{"formula": "alpha-cristobalite silicon(IV) oxide", "case": "uniaxially strained by -1.5% along [001]", "measured": "unstrained SiO2 (P41212): highest zone-centre phonon 1196 cm⁻¹ (powder, infrared spectroscopy)", "xc": "SevenNet-0 (machine-learned potential)", "remark": "without LO-TO splitting", "highest zone-center phonon frequency [cm-1]": 1161}
{"formula": "rhombohedral elemental antimony", "sg": "R-3m", "case": "at 0.5 GPa", "measured": "Sb (A7 (Sb-I), R-3m) at ambient pressure: highest zone-centre phonon 149.8 cm⁻¹ (300 K, Raman spectroscopy)", "xc": "DFT (PBEsol)", "remark": "without LO-TO splitting", "highest zone-center phonon frequency [cm-1]": 139}
{"formula": "hcp metallic silver", "sg": "P63/mmc", "xc": "DFT (PBE)", "remark": "without LO-TO splitting", "highest zone-center phonon frequency [cm-1]": 155}
{"formula": "1T-HfSe2", "sg": "P-3m1", "xc": "optB88-vdW", "remark": "without LO-TO splitting", "highest zone-center phonon frequency [cm-1]": 220}